As measured, Ag5IO6 (R-3c) has a band gap of 1.4 eV (optical). According to HSE06, Ag5IO6 (R-3c) (at the r²SCAN equilibrium geometry) has a computed minimum vertical gap between the valence and conduction bands of 1.18 eV.

At the r2SCAN level, phenacite-type MoLi2O4 shows an ε∞ of 2.78.

According to rev-vdW-DF2, calcite-type CoCO3 (remark: in its own antiferromagnetic order) has a magnetic moment of 0.00 μB per atom.

As measured, VCu2RbS4 (Ama2) has a volume of 22.71 Å³/atom (293 K, diffraction). According to optB88-vdW, VCu2RbS4 (Ama2) has a V/N of 22.7 Å3/atom.